DFT results

As measured, CdGa2S4 (I-4) has a highest zone-centre phonon of 363 cm⁻¹ (single crystal, room-temperature Raman). DFT (r2SCAN) gives defect chalcopyrite CdGa2S4 in I-4 an ω_max(Γ) without LO-TO splitting of 363 cm^-1, a frequency of the most intense Raman mode in the 120–400 cm⁻¹ range of 215 cm^-1, a Raman efficiency of the most intense line between 120 and 400 cm⁻¹ of 1053.9 10⁻⁹ per cm and steradian, a total Raman scattering efficiency in the 120–400 cm⁻¹ range (excluding LO modes) of 1410.2 10⁻⁹ per cm and steradian and a peak area of the strongest Raman mode in the 120–400 cm⁻¹ region normalized to the area of the entire spectrum of 65 %.
DFT (r2SCAN) predicts that Rb3Nb3O6(BO3)2 in P31m has an ω_max(Γ) without LO-TO splitting of 1289 cm^-1, a Raman efficiency of the most intense line between 120 and 400 cm⁻¹ of 238.4 10⁻⁹ per cm and steradian, a total Raman scattering efficiency in the 120–400 cm⁻¹ range (excluding LO modes) of 1146.8 10⁻⁹ per cm and steradian and a peak area of the strongest Raman mode in the 120–400 cm⁻¹ region normalized to the area of the entire spectrum of 10 %.
DFT (r2SCAN) predicts that Li2TcSi3 in P63/mmc has an ω_max(Γ) without LO-TO splitting of 443 cm^-1, a minimum optical vibrational frequency of 45 cm^-1 and a root-mean-square vibrational frequency of 267 cm^-1.
DFT (r2SCAN) gives K2BeSnSb2 in P-6m2 an ω_max(Γ) without LO-TO splitting of 459 cm^-1, a position of the strongest IR band of 459 cm^-1, an IR intensity ratio I_max/ΣI of 36 %, an IR intensity of the strongest mode of 385 km/mol per formula unit and a summed intensity of all IR-active modes per unit volume of 5.64 km/mol per Å³.
DFT (r2SCAN) gives KInCl4 in I4_1/a an ω_max(Γ) without LO-TO splitting of 317 cm^-1, a frequency of the most intense Raman mode in the 120–400 cm⁻¹ range of 303 cm^-1, a Raman efficiency of the most intense line between 120 and 400 cm⁻¹ of 193.9 10⁻⁹ per cm and steradian, a total Raman scattering efficiency in the 120–400 cm⁻¹ range (excluding LO modes) of 305.0 10⁻⁹ per cm and steradian and a peak area of the strongest Raman mode in the 120–400 cm⁻¹ region normalized to the area of the entire spectrum of 43 %.
r²SCAN+rVV10 gives RbPS2Cl2 in C2/c an ω_max(Γ) without LO-TO splitting of 713 cm^-1.
r²SCAN+rVV10 gives cubic BaCl2 an ω_max(Γ) without LO-TO splitting of 170 cm^-1, a frequency of the most intense Raman mode in the 120–400 cm⁻¹ range of 170 cm^-1, a Raman efficiency of the most intense line between 120 and 400 cm⁻¹ of 145.1 10⁻⁹ per cm and steradian, a total Raman scattering efficiency in the 120–400 cm⁻¹ range (excluding LO modes) of 145.1 10⁻⁹ per cm and steradian and a peak area of the strongest Raman mode in the 120–400 cm⁻¹ region normalized to the area of the entire spectrum of 100 %.
r²SCAN+rVV10 gives CaCl2-type CaBr2 in Pnnm an ω_max(Γ) without LO-TO splitting of 216 cm^-1, a frequency of the most intense Raman mode in the 120–400 cm⁻¹ range of 132 cm^-1, a Raman efficiency of the most intense line between 120 and 400 cm⁻¹ of 19.3 10⁻⁹ per cm and steradian, a total Raman scattering efficiency in the 120–400 cm⁻¹ range (excluding LO modes) of 22.0 10⁻⁹ per cm and steradian and an integrated intensity of the strongest Raman peak between 120 and 400 cm⁻¹ relative to the total above 50 cm⁻¹ (LO modes excluded) of 38 %.
DFT (r2SCAN) predicts that K2SbO(PO4) in P4/nmm has an ω_max(Γ) without LO-TO splitting of 1038 cm^-1.
DFT (r2SCAN) predicts that Na2Zn2AsP in P4mm has an ω_max(Γ) without LO-TO splitting of 286 cm^-1, a position of the strongest Raman peak of 217 cm^-1, a Raman efficiency of the most intense line above 50 cm⁻¹ of 436.4 10⁻⁹ per cm and steradian, a Raman efficiency summed over all non-longitudinal modes above 50 cm⁻¹ of 1188.0 10⁻⁹ per cm and steradian and an integrated intensity of the strongest Raman peak relative to the total above 50 cm⁻¹ (LO modes excluded) of 37 %.
r²SCAN+rVV10 predicts that LiAlI4 in I-4 has an ω_max(Γ) without LO-TO splitting of 337 cm^-1, a frequency of the most intense Raman mode in the 120–400 cm⁻¹ range of 144 cm^-1, a Raman efficiency of the most intense line between 120 and 400 cm⁻¹ of 384.4 10⁻⁹ per cm and steradian, a total Raman scattering efficiency in the 120–400 cm⁻¹ range (excluding LO modes) of 395.0 10⁻⁹ per cm and steradian and a peak area of the strongest Raman mode in the 120–400 cm⁻¹ region normalized to the area of the entire spectrum of 39 %.
DFT (r2SCAN) gives CaY5As4 in P-3m1 an ω_max(Γ) without LO-TO splitting of 215 cm^-1, a minimum optical vibrational frequency of 45 cm^-1 and a frequency ω for in-phase motion of calcium and its periodic copies of 86 cm^-1.
r²SCAN+rVV10 predicts that BiSb3O6 in R-3m has an ω_max(Γ) without LO-TO splitting of 702 cm^-1, a frequency of the most intense Raman mode in the 120–400 cm⁻¹ range of 236 cm^-1, a Raman efficiency of the most intense line between 120 and 400 cm⁻¹ of 1338.0 10⁻⁹ per cm and steradian, a total Raman scattering efficiency in the 120–400 cm⁻¹ range (excluding LO modes) of 1970.8 10⁻⁹ per cm and steradian and a peak area of the strongest Raman mode in the 120–400 cm⁻¹ region normalized to the area of the entire spectrum of 50 %.
r²SCAN+rVV10 gives SbB3O6 in C2 an ω_max(Γ) without LO-TO splitting of 1478 cm^-1, a Raman efficiency of the most intense line between 120 and 400 cm⁻¹ of 46.3 10⁻⁹ per cm and steradian, a total Raman scattering efficiency in the 120–400 cm⁻¹ range (excluding LO modes) of 191.2 10⁻⁹ per cm and steradian and a peak area of the strongest Raman mode in the 120–400 cm⁻¹ region normalized to the area of the entire spectrum of 12 %.
r²SCAN+rVV10 predicts that BeS in P6_3mc has an ω_max(Γ) without LO-TO splitting of 654 cm^-1, a position of the strongest IR band of 571 cm^-1, an IR intensity ratio I_max/ΣI of 65 %, an IR intensity of the strongest mode of 732 km/mol per formula unit and a summed intensity of all IR-active modes per unit volume of 39.36 km/mol per Å³.
DFT (r2SCAN) predicts that GaPO4 in I-4 has an ω_max(Γ) without LO-TO splitting of 1063 cm^-1, a position of the strongest Raman peak of 404 cm^-1, a Raman efficiency of the most intense line above 50 cm⁻¹ of 84.7 10⁻⁹ per cm and steradian, a Raman efficiency summed over all non-longitudinal modes above 50 cm⁻¹ of 156.2 10⁻⁹ per cm and steradian and an integrated intensity of the strongest Raman peak relative to the total above 50 cm⁻¹ (LO modes excluded) of 54 %.
DFT (r2SCAN) predicts that LaAu2Cd3 in P6/mmm has an ω_max(Γ) without LO-TO splitting of 195 cm^-1, a minimum optical vibrational frequency of 27 cm^-1 and a frequency ω for in-phase motion of lanthanum and its periodic copies of 82 cm^-1.
When SrWO4 (I41/a) is measured, the highest zone-centre phonon is 921 cm⁻¹ (room-temperature Raman scattering). DFT (r2SCAN) predicts that scheelite SrWO4 has an ω_max(Γ) without LO-TO splitting of 933 cm^-1, a frequency of the most intense Raman mode in the 700–1400 cm⁻¹ range of 931 cm^-1, a Raman efficiency of the most intense line between 700 and 1400 cm⁻¹ of 241.9 10⁻⁹ per cm and steradian, a total Raman scattering efficiency in the 700–1400 cm⁻¹ range (excluding LO modes) of 287.7 10⁻⁹ per cm and steradian and a peak area of the strongest Raman mode in the 700–1400 cm⁻¹ region normalized to the area of the entire spectrum of 37 %.
DFT (r2SCAN) gives Sr2PdC3 in P3m1 an ω_max(Γ) without LO-TO splitting of 1417 cm^-1, a minimum optical vibrational frequency of 31 cm^-1 and a root-mean-square vibrational frequency of 683 cm^-1.
DFT (r2SCAN) gives CaSnO3 in R-3 an ω_max(Γ) without LO-TO splitting of 624 cm^-1, a frequency of the most intense Raman mode in the 120–400 cm⁻¹ range of 158 cm^-1, a Raman efficiency of the most intense line between 120 and 400 cm⁻¹ of 18.8 10⁻⁹ per cm and steradian, a total Raman scattering efficiency in the 120–400 cm⁻¹ range (excluding LO modes) of 79.5 10⁻⁹ per cm and steradian and a peak area of the strongest Raman mode in the 120–400 cm⁻¹ region normalized to the area of the entire spectrum of 8 %.
DFT (r2SCAN) predicts that HoTiB4 in P6/mmm has an ω_max(Γ) without LO-TO splitting of 800 cm^-1, a minimum optical vibrational frequency of 197 cm^-1 and a root-mean-square vibrational frequency of 495 cm^-1.
DFT (r2SCAN) gives Cs2Pd3PtH2 in R-3m an ω_max(Γ) without LO-TO splitting of 1244 cm^-1, a position of the strongest IR band of 892 cm^-1, an IR intensity ratio I_max/ΣI of 74 %, an IR intensity of the strongest mode of 1123 km/mol per formula unit and a summed intensity of all IR-active modes per unit volume of 10.14 km/mol per Å³.
DFT (r2SCAN) predicts that SrHg5 in P6/mmm has an ω_max(Γ) without LO-TO splitting of 128 cm^-1 and a minimum optical vibrational frequency of -41 cm^-1.
DFT (r2SCAN) gives YCu2Ag3 in P6/mmm an ω_max(Γ) without LO-TO splitting of 245 cm^-1, a minimum optical vibrational frequency of 20 cm^-1 and a frequency ω for in-phase motion of yttrium and its periodic copies of 76 cm^-1.